Simulation summary

Crystal  Space group  System  Functional  Remark  Result  observed
orthorhombic ordered Zr0.5Ti1.5PbO2  Amm2, No. 38  -  r2SCAN+rVV10  -  density of states within about 0.4 eV of the Fermi level 0.537 states/eV per atom; spin polarisation near the Fermi level 65.46 %; largest spin moment on one atom 0.765 μB; energy of mixing from Zr2PbO2 and Ti2PbO2 in the I4/mmm structure 1.151 meV/atom  -
orthorhombic TiMo2  Cmme, No. 67  -  PET-OMat-S (machine-learned potential)  -  lowest optical phonon at the zone centre (negative if imaginary) 36.84 cm⁻¹  -
tetragonal TaMnRu2  P4/mmm, No. 123  -  GAM  -  computed band gap 0.0 eV  -
orthorhombic CrIrS  Cmcm, No. 63  -  vdW-DF2  -  computed band gap 0.0 eV  -
Fe5SiAs  P4/mmm  -3% biaxial strain in the (001) plane, other dimensions held  HSE  -  computed band gap 0.0 eV  -
rhombohedral Al7P4Sb3  R3, No. 146  -  GGA-PBEsol  -  hole mass (harmonic mean over directions) 0.303 m_e; shear modulus (Hill average) 37.25 GPa; Young's modulus (Hill average) 94.95 GPa; elastic constant C11 126.3 GPa; elastic constant C12 45.37 GPa; elastic constant C13 38.13 GPa  -
trigonal BaNiZnBr6  P312, No. 149  -  WC  -  net moment 0.2 μB/atom  -
cubic VRu3  Pm-3m, No. 221  -  HSE  -  density of states within about 0.2 eV of the Fermi level 0.853 states/eV per atom; mean Fermi velocity 5.868 10⁵ m/s; shear modulus (Hill average) 166.8 GPa; Young's modulus (Hill average) 426.9 GPa; elastic constant C11 483.1 GPa; elastic constant C12 241.9 GPa  -
monoclinic K2YBiSe4  P2/m, No. 10  -  HSE  -  mean electron mass 0.33 m_e  -
orthorhombic Cu3PS4  Pmn21, No. 31  -0.8% biaxial strain in the (001) plane  B3PW91  -  computed band gap 2.7 eV  -
tetragonal TiNbAgAl5  P4/mmm, No. 123  on the lattice of TiNbCuAl5  HSE  -  density of states within about 0.2 eV of the Fermi level 0.494 states/eV per atom  -
triclinic PtSe2Br6  P-1, No. 2  -  rVV10  doubtful  lattice constant a 4.687 Å; lattice constant b 7.026 Å  -
trigonal Hf2TiTe6  P-3m1, No. 164  +2% biaxial strain in the (0001) plane, other dimensions held  r2SCAN+D3(BJ)  without LO-TO splitting  top optical phonon 238 cm-1  -
LaPt3  Pm-3m  -  HSE  -  computed band gap 0.0 eV  -
monoclinic Mg4ZnCdO6  C2/m, No. 12  -  r²SCAN  -  mean electronic relative permittivity 3.648; long-wavelength refractive index (mean over directions) 1.910  -
cubic Ba2ScSnO6  Fm-3m, No. 225  -  r²SCAN  -  bulk modulus 142 GPa  -
CdCoSnSe4  I-4  -  MACE-MPA-0 (machine-learned potential)  not the ground state; without LO-TO splitting  top optical phonon 206 cm-1  -
tetragonal ordered In0.5Ga0.25Al0.25As  I-4, No. 82  -  HSE  -  computed band gap 1.2 eV  -
monoclinic SrHfO3  C2/m, No. 12  -  r2SCAN+D3(BJ)  -  energy of formation -3.6 eV/atom  SrHfO3 (Pnma): formation enthalpy = -1784 kJ/mol (298 K, Kubaschewski's thermochemical tables)
cubic YMnCo4  F-43m, No. 216  -  LDA+U  -  volume 13 Å³/atom  -
rhombohedral V2CGa  R-3m, No. 166  -  r²SCAN  -  density of states within about 0.2 eV of the Fermi level 0.606 states/eV per atom; mean Fermi velocity 3.266 10⁵ m/s; Drude plasma energy (mean over directions) 4.104 eV; Drude plasma energy (in the basal plane) 4.062 eV; Drude plasma energy (along c) 4.187 eV; resistivity times mean free path, ρλ (mean over directions) 11.66 10⁻¹⁶ Ω m²  -
tetragonal Nb6Mo4CoRu  I4/mmm, No. 139  -  DFT-LDA  -  net moment 0.0 μB/atom  -
monoclinic BeCdSe2  Cm, No. 8  at 0.5 GPa  HSE  -  computed smallest direct gap 2.492 eV  -
trigonal SnHg5Se5Te  P3m1, No. 156  -  HSE  doubtful: it includes the strain energy of another functional's geometry  energy of formation -0.2 eV/atom  -
trigonal ordered Hf1.5Ti0.5BiP  P3m1, No. 156  -  GGA-PBEsol  -  density of states within about 0.2 eV of the Fermi level 0.286 states/eV per atom; shear modulus (Hill average) 68.29 GPa; Young's modulus (Hill average) 172.1 GPa; elastic constant C11 180.5 GPa; elastic constant C12 77.93 GPa; elastic constant C13 92.16 GPa  -
cubic LiTaIrIn  F-43m, No. 216  -  GGA-PBEsol  -  energy of formation -0.4 eV/atom  -
trigonal RbScGeCl6  P312, No. 149  -  BLYP  doubtful  hole mass (harmonic mean over directions) 6.580 m_e  -
cubic Cs2SrOsO6  Fm-3m, No. 225  -  HSE  -  energy of formation -1.6 eV/atom  -
rhombohedral ordered Mg0.5Cd1.5PbO4  R-3m, No. 166  -  r²SCAN  -  density 7.678 g/cm³; mean distance to the nearest neighbour 2.129 Å; lattice constant a 6.457 Å; lattice constant c 16.24 Å; mean distance from the Pb site to its 4 nearest neighbours 2.092 Å  -
trigonal Pd3PtAg2S6  P-3m1, No. 164  at 16 GPa  B1WC  doubtful  computed band gap 0.6 eV  -
monoclinic NaTl2InBr4  P2/m, No. 10  -  r²SCAN  -  lowest optical phonon at the zone centre (negative if imaginary) 21.42 cm⁻¹; mean electronic relative permittivity 4.484; long-wavelength refractive index (mean over directions) 2.118  -
orthorhombic Mg2ZrIn5  C222, No. 21  -  MACE-MPA-0 (machine-learned potential)  doubtful: the cell and its end members may not have kept one structure  energy of mixing from MgZr3 and MgIn3 in the I4/mmm structure -60.42 meV/atom  -